Computed values

As measured, Pb (Fm-3m) has a bulk modulus of 43 GPa (298 K, isothermal). When face-centered cubic Pb is calculated with r2SCAN+D3, the incompressibility is 47 GPa.
When TiTe2 (P-3m1) is measured, a = 3.777, c = 6.498 Å (diffraction). We ran PBE on 1T-TiTe2 in P-3m1 and found that its cell parameter a is 3.762 Å and its c-axis lattice parameter is 7.001 Å.